2H-WTe$_{2}$ (P6$_{3}$/mmc, no. 194), nanosheet, layer count 2
functional: rev-vdW-DF2
VBM depth below vacuum: 4.9 eV

hcp Rh (P63/mmc), (11-20) surface, 6.8 Å film
functional: LDA
DOS near E$_{F}$ (about ±0.2 eV): 2.007 states/eV per atom

BiSbSeTe$_{2}$ (C2/m, no. 12), nanosheet, layer count 1
functional: HSE06@PBE
CBM depth below vacuum: 4.1 eV

C40 VSi$_{2}$ (0001) (P6$_{4}$22, no. 181), 4.2-Å-thick slab
functional: r2SCAN
work function Φ: 4.4 eV
observed: VSi2 (P6422): work function 4.63 eV (photoemission in ultrahigh vacuum)

WC-type MoP (11-20), 9.6-Å-thick slab
functional: LDA
mean nearest-neighbor separation: 2.398 Å
slab thickness between the outermost nuclei: 8.239 Å
shortest interatomic distance: 2.351 Å

Zr3GeO8 (I-42m), neutral Zr vacancy (8-fold site), 24-atom cell
functional: PBE
maximum spin magnetic moment on a single atom: 0.348 μ_B

β-InSe (P63/mmc), sheet, 1 layer
functional: PBE+D3(BJ)
cleavage energy E$_{cl}$: 0.3 J/m²

AuCuSn$_{2}$ (010) (Imm2, no. 44), 10.7-Å-thick slab
functional: PW91
DOS near E$_{F}$ (about ±0.2 eV): 0.516 states/eV per atom

Th2S3-type Ti$_{2}$O$_{3}$
functional: SevenNet-l3i5 (machine-learned potential)
V/N: 9 A^3/atom
observed: Ti2O3 (R-3c): volume 10.44 Å³/atom (diffraction)

BiInSe$_{3}$, nanosheet, -0.8% in-plane biaxial strain
functional: PBE
remark: doubtful
CBM depth below vacuum: 5.0 eV

SrMgF$_{4}$ (010) (Cmc2$_{1}$, no. 36), 7.4-Å-thick slab
functional: LDA
VBM depth below vacuum: 8.1 eV

tetragonal ZrO$_{2}$
functional: PBE0@PBE
calculated band gap: 6.8 eV
observed: band gap 5.8 eV (tetragonal)

Ba$_{2}$ZrTiO$_{6}$ (Fm-3m, no. 225)
functional: LDA
V/N: 13 A^3/atom

tetragonal rutile SnO$_{2}$ (001), 4.8-Å-thick slab
functional: PBE+D3(BJ)
VBM depth below vacuum: 6.2 eV
observed: SnO2 (P42/mnm): ionisation energy 7.9 eV

Bi$_{2}$Sb$_{2}$S$_{3}$TeSe$_{2}$ (Pm, no. 6)
functional: r2SCAN+rVV10
remark: doubtful: it includes the strain energy of another functional's geometry
energy relative to the composition-weighted average of Bi$_{2}$Sb$_{2}$S$_{3}$Te$_{3}$ and Bi$_{2}$Sb$_{2}$S$_{3}$Se$_{3}$ in their R3m forms: 3.634 meV/atom

KSbSe$_{2}$ (001) (P2/c, no. 13), 18.8-Å-thick slab
functional: HSE06@PBE
remark: doubtful: the step to a band edge, which was taken from another method's bands, may not hold here
calculated band gap: 1.8 eV

NiAs-type PtSn
functional: PBE
DOS near E$_{F}$ (about ±0.4 eV): 0.397 states/eV per atom

ScInAl$_{2}$O$_{6}$ (Imm2, no. 44)
functional: PBEsol
calculated band gap: 2.2 eV

Si (001) (C2/m, no. 12), 7.9-Å-thick slab passivated with hydrogen
functional: PBEsol
CBM depth below vacuum: 4.0 eV

KFeCl$_{3}$ (Pnma, no. 62)
functional: LDA
calculated band gap: 0.0 eV

HfZr$_{2}$S$_{6}$ (P-3m1, no. 164), neutral vacant hafnium site ($\mathrm{Va_{Hf}}$), 36-atom supercell, elemental reference states
functional: PBE
remark: doubtful: it includes the strain energy of another functional's geometry
formation energy: 3.4 eV

Mg$_{2}$Zn$_{2}$S$_{3}$Se (11-20) (P3m1, no. 156), 5.9-Å-thick slab
functional: r2SCAN
mean nearest-neighbor separation: 2.333 Å
slab thickness between the outermost nuclei: 4.326 Å
shortest interatomic distance: 2.243 Å

Ba$_{3}$SnTi$_{2}$O$_{9}$ (Cmm2, no. 35), neutral vacant barium site ($\mathrm{Va_{Ba}}$) (site 2 of 2), 30-atom supercell, elemental reference states
functional: PBE
remark: doubtful: it includes the strain energy of another functional's geometry
formation energy: 8.2 eV

ScNbO$_{4}$ (Cmc2$_{1}$, no. 36)
functional: r2SCAN
remark: doubtful: it includes the strain energy of another functional's geometry
E$_{f}$: -3.2 eV per atom